First-principles data

Task: estimate the BEEF-vdW result for Ni2PtAl5 (Imm2, No. 44).
Answer: volume 13.8 Å³/atom

Q: What does rVV10 give for CsCl-type InLa?
A: The volume is 31.2 Å³/atom.

Task: estimate the HSE06 result for CsCu2P (I41/amd, No. 141) (0.5 GPa).
Answer: volume 30.3 Å³/atom

Q: What does PBEsol give for YZn2Ga (Cmcm, No. 63)?
A: The volume is 17.7 Å³/atom.

Q: What does PBEsol give for HfTiZr4Si4 (P4/m, No. 83) (-2% equibiaxial strain in (001))?
A: The volume is 17.2 Å³/atom.

Q: What does PBEsol give for HfSn2NbS8 (C2/m, No. 12)?
A: The volume is 22.6 Å³/atom.

Task: estimate the EAM (force field) result for CoNi2Pd (P4/mmm, No. 123) (-2% equibiaxial strain in (001)).
Answer: volume 12.0 Å³/atom

Q: What does MACE-MPA-0 (machine-learned potential) give for Mo2NiCo (P4/mmm, No. 123)?
A: The volume is 13.1 Å³/atom.

Task: estimate the PET-MAD-S 1.6 (machine-learned potential) result for AuVS2 (R-3m) (at 15 GPa).
Answer: volume 15.3 Å³/atom
Experiment gives AuVS2 (P63/mmc) at ambient pressure a volume of 16.49 Å³/atom (diffraction).

Task: estimate the MACE-MPA-0 (machine-learned potential) result for FeNiSb (P-62m, No. 189) (remark: not the ground state).
Answer: volume 15.2 Å³/atom

Task: estimate the r2SCAN result for CuIn2BiSe2 (I-4m2, No. 119).
Answer: volume 28.9 Å³/atom

Task: estimate the MEAM (force field) result for MnFe3 (R-3m, No. 166) (ε_[0001] = +1.2%, uniaxial).
Answer: volume 11.9 Å³/atom

Q: What does PBEsol give for La2Ag3Al4Ge (P-4m2, No. 115)?
A: The volume is 20.5 Å³/atom.

Q: What does r2SCAN give for Y2Au3Si (Pmm2, No. 25) (+0.5% equibiaxial strain in (100))?
A: The volume is 21.1 Å³/atom.

Task: estimate the SevenNet-0+D3(BJ) (machine-learned potential) result for Sr2CaNAs (Imma, No. 74).
Answer: volume 24.2 Å³/atom

Task: estimate the PBEsol result for SrCu4Sn2 (I4/mcm, No. 140) (+1.2% equibiaxial strain in (001)).
Answer: volume 18.3 Å³/atom

Task: estimate the r2SCAN result for Ag2Sn2SiGeSe8 (C2, No. 5).
Answer: volume 29.5 Å³/atom

Task: estimate the r2SCAN result for CrNiSi (Pnma) (spins parallel) (remark: doubtful).
Answer: volume 12.4 Å³/atom

Task: estimate the MS0 result for CsNa2AgO2 (I4/mmm, No. 139).
Answer: volume 19.2 Å³/atom

Task: estimate the PBEsol+D3(BJ) result for cubic antiperovskite Ba3SnO (4 GPa).
Answer: volume 28.2 Å³/atom
Measurements on Ba3SnO (Pm-3m) at ambient pressure find a volume of 32.34 Å³/atom (diffraction).

Q: What does PBEsol give for PbMg4S3Se2 (I4mm, No. 107)?
A: The volume is 21.4 Å³/atom.

Task: estimate the BLYP result for NbCo3Si4 (R3, No. 146).
Answer: volume 13.4 Å³/atom

Q: What does PET-OMat-S (machine-learned potential) give for GeSi4C (Imm2) (+0.8% uniaxial strain along [010])?
A: The volume is 17.2 Å³/atom.

Task: estimate the HSE06 result for Ga3Al5PAs7 (Pm, No. 6) (ε_[001] = -0.8%, uniaxial).
Answer: volume 22.4 Å³/atom

Task: estimate the SevenNet-0 (machine-learned potential) result for FePd6Sb (P4/mmm).
Answer: volume 15.7 Å³/atom

Q: What does r2SCAN give for Ba2Pd2SeS3 (P-1)?
A: The volume is 26.6 Å³/atom.

Q: What does HSE06 give for Cu4CdAl (C2/m, No. 12)?
A: The volume is 13.8 Å³/atom.

Task: estimate the PBEsol result for InGaAl5P7 (R3m) (-1% biaxial strain in the (0001) plane).
Answer: volume 20.8 Å³/atom

Task: estimate the PBEsol result for Pd5CuCd4 (P4/mmm) (+3% uniaxial strain along [110]).
Answer: volume 16.0 Å³/atom

Q: What does PBEsol+D3 give for RbBeSb (P63/mmc)?
A: The volume is 28.4 Å³/atom.

Task: estimate the PBEsol result for SrAg2F8 (I422, No. 97).
Answer: volume 15.9 Å³/atom

Q: What does vdW-DF-C09 give for NbIr3Ga2 (P4/mmm, No. 123) (5 GPa)?
A: The volume is 14.3 Å³/atom.